Simulation summary

MnO4 (P2/m), spins alternating (100) planes by TM → magnetic moment per atom 0.0 Bohr magnetons per atom
Fe2VCSn (#123) by LDA (remark: not the ground state) → magnetic moment per atom 0.8 Bohr magnetons per atom
RbCrS2O8 (#147) by Hartree-Fock → magnetic moment per atom 0.2 Bohr magnetons per atom [observed: saturation moment per atom = 0.25 μB (powder, 1.8 K, magnetisation against field)]
Fe6GaGe (#187), -2% isotropic strain within the (0001) plane by PBEsol → magnetic moment per atom 1.5 Bohr magnetons per atom